Computed values

When CaAg3Ga2 (space group Cmmm) is calculated with LDA, the cell volume per atom is 18.3 Å3/atom.
When wurtzite GaN (space group P63mc) (uniaxial strain ε = -2.4% along [1-100]) is calculated with Tersoff (force field), the cell volume per atom is 11.3 Å3/atom. As measured, unstrained GaN (P63mc) has a volume of 11.52 Å³/atom (diffraction).
We ran PBEsol on Sc2ZnAl3 (space group Pmm2) and found that its cell volume per atom is 17.6 Å3/atom.
When TiRu2RhAl2 (space group Cmmm) is calculated with r²SCAN+SOC, the cell volume per atom is 13.6 Å3/atom.
We ran PBEsol on SnSi3 (space group R-3m) (+1.5% biaxial strain parallel to (0001)) and found that its cell volume per atom is 23.9 Å3/atom.
When monoclinic Ga2O3 is calculated with r²SCAN, the cell volume per atom is 10.5 Å3/atom. In the lab, it shows a volume of 10.44 Å³/atom (273 K, diffraction).
We ran r²SCAN+D3(BJ) on hexagonal Sb2Te (space group P-3m1) and found that its cell volume per atom is 31.7 Å3/atom.
When ZnAl2SnP4 (space group I-42m) is calculated with r²SCAN+SOC, the cell volume per atom is 21.5 Å3/atom.